crystal & symmetry & functional & result & observed \\
\hline
Y2CoGa8 & P4/mmm & GGA-PBE & lattice parameter along the a axis 4.245 Å; lattice constant c 11.15 Å & a = 4.249, c = 11.053 Å (tetragonal Ho2CoGa8 type, powder XRD) \\
In2Ga2AlSb5 & R3m & r²SCAN & lattice parameter along the a axis 4.465 Å; lattice constant c 54.76 Å; calculated density 5.296 g/cm3; mean nearest-neighbor separation 2.705 Å; separation of the closest pair of atoms 2.652 Å & - \\
Al$_{2}$ScLaO$_{6}$ & P$\bar{3}$m1 & GGA-PBE & lattice parameter along the a axis 3.481 Å; lattice constant c 11.54 Å; calculated density 4.577 g/cm3; mean nearest-neighbor separation 1.947 Å; mean La–neighbor distance (6 nearest neighbors) 2.360 Å & - \\
SrZrO2 & R3m & GGA-PBEsol & lattice parameter along the a axis 3.629 Å; lattice constant c 19.68 Å; calculated density 4.681 g/cm3; mean nearest-neighbor separation 2.130 Å; separation of the closest pair of atoms 1.998 Å & - \\
TiWSi$_{4}$ & P$\bar{1}$ & GGA-PBE & lattice parameter along the a axis 3.206 Å; b 4.611 Å; lattice constant c 6.523 Å; calculated density 6.829 g/cm3; mean nearest-neighbor separation 2.637 Å; mean Ti–neighbor distance (10 nearest neighbors) 2.657 Å & - \\
zinc-blende SiGe & F-43m & GGA-PBE & lattice parameter along the a axis 5.597 Å & - \\
CdSn$_{2}$SeTe$_{2}$ & P2$_{1}$/m & GGA-PBE & lattice parameter along the a axis 7.577 Å; b 4.387 Å; lattice constant c 10.69 Å; calculated density 6.393 g/cm3; mean nearest-neighbor separation 3.027 Å; cell angle beta (conventional cell) 90.10 ° & - \\
ordered NbW$_{0.5}$Mo$_{0.5}$S$_{4}$ & Pmm2 & r²SCAN+D3(BJ) & lattice parameter along the a axis 3.259 Å; b 12.18 Å; lattice constant c 5.650 Å & - \\